Simulation summary

[SevenNet-0+D3(BJ) (machine-learned potential)] ZnCd2MgS4 (No. 156): formation energy from the elements = -0.91 eV per atom
[DFT-PBEsol] CaCu5-type Co5La, -1.2% biaxial strain parallel to (11-20): lattice constant a = 4.904 Å, lattice constant c = 3.878 Å, density = 8.791 g/cc, average nearest-neighbour interatomic distance = 2.469 Å, shortest Co nearest-neighbour distance = 2.378 Å, maximum first-shell bond length around cobalt = 2.505 Å [experiment: unstrained Co5La (P6/mmm): a = 5.12, c = 3.98 Å, density 8.03 g/cm³ (X-ray density)]
[DFT-PBEsol] MnMg2Se3 (No. 12), -1% biaxial strain parallel to (100): maximum first-shell bond length around manganese = 2.674 Å, ε_⊥ (normal to the (100) plane) = 0.698 %
[DFT-PBEsol] TaLaBa2O6 (No. 25), under 2 GPa pressure: lattice constant a = 4.051 Å, b lattice parameter = 7.924 Å, lattice constant c = 5.342 Å, density = 6.686 g/cc, average nearest-neighbour interatomic distance = 2.126 Å, shortest La nearest-neighbour distance = 2.212 Å
[SevenNet-0 (machine-learned potential)] VNbCe2O8 (No. 82): average volume per atom = 13.2 Å³/atom
[DFT-PBE] MgBe3O4 (No. 121): average volume per atom = 8.1 Å³/atom
[MACE-MPA-0 (machine-learned potential)] Al2YTiO6 (No. 155) (remark: without LO-TO splitting): highest optical phonon frequency at Γ = 768 cm^-1
[revPBE] Cu2PF (No. 115): density of states within about 0.2 eV of the Fermi energy = 0.260 states/eV per atom, average Fermi velocity = 6.234 10⁵ m/s
[TPSS] CrNbP8 (No. 5): density of states within about 0.2 eV of the Fermi energy = 0.270 states/eV per atom
[rVV10] AlSc2N3 (No. 164), +1% axial strain in the [11-20] direction: average volume per atom = 10.7 Å³/atom
[DFT-PBE] Zn3Cd3MgO7 (No. 8), +1.6% strain along [001], no Poisson relaxation: average nearest-neighbour interatomic distance = 2.070 Å, shortest Zn nearest-neighbour distance = 2.001 Å, maximum first-shell bond length around zinc = 2.041 Å
[HSE06@PBE] CdZnSe2 (No. 160): theoretical VBM–CBM gap = 1.58 eV [experiment: CdZnSe2 (alloy, F-43m): band gap 2.1 eV (experimental value quoted from Adachi's 2009 compilation)]
[WC] In5AlP6 (P-4m2), -2.4% uniaxial strain along [001]: electron band mass = 0.07 m_e
[MACE-MPA-0+D3(BJ) (machine-learned potential)] ZrSe2 (P-3m1), +2% uniaxial strain along [1-100]: strain energy per atom = 3.079 meV per atom, σ (uniaxial, tension positive) = 1.982 GPa
[DFT (LDA)] W3NbSe6Te2, nanosheet (remark: doubtful): WF = 5.02 eV
[SevenNet-l3i5 (machine-learned potential)] SnSi2Ge3 (No. 156), +1% strain along [0001], no Poisson relaxation (remark: without LO-TO splitting): highest optical phonon frequency at Γ = 328 cm^-1